DFT results

We ran PBEsol on Ga4As3N [P-43m] and found that its D(E) averaged from about 0.4 eV below to about 0.4 eV above EF is 0.188 states/eV per atom and its mixing energy relative to GaAs and GaN in the F-43m structure is 201.1 meV per atom.

We ran PET-MAD-S 1.6 (machine-learned potential) on RaSnF6 [R-3, rhombohedral] (P = 3 GPa) and found that its mean atomic volume is 15 A^3/atom.

We ran r2SCAN on Sr2TaNbF14 [Pm, monoclinic] ((001) in-plane biaxial strain of +1.5%, no out-of-plane cell relaxation) and found that its static εr is 9.

We ran r2SCAN on ScCo3B2 [P6/mmm] and found that its mean atomic volume is 10 A^3/atom. Measurements on it find a volume of 10.23 Å³/atom (diffraction).